## BaS2F10 (space group C2/c)
hybrid DFT (HSE06) results
theoretical bandgap energy: 6.39 eV

## C₄HN₅ (space group P2₁/c)
hybrid DFT (HSE06) results
theoretical bandgap energy: 5.10 eV

## C5H3ClN2O2 (space group P21/c)
hybrid DFT (HSE06) results
theoretical bandgap energy: 3.63 eV

## RbAgNpS₃ (space group Cmcm)
hybrid DFT (HSE06) results
theoretical bandgap energy: 2.02 eV

## cubic BaOsO₃
hybrid DFT (HSE06) results
theoretical bandgap energy: 0.00 eV
experiment: band gap = 0 eV (a metal, no gap)

## Fr₂RbInF₆ (space group Fm3̄m)
DFT (r2SCAN) results
theoretical bandgap energy: 6.13 eV

## Nb6RhPt (space group Pm-3)
DFT (r2SCAN) results
theoretical bandgap energy: 0.00 eV

## Cd6PdO8 (space group Fm-3m)
hybrid DFT (HSE06) results
theoretical bandgap energy: 1.52 eV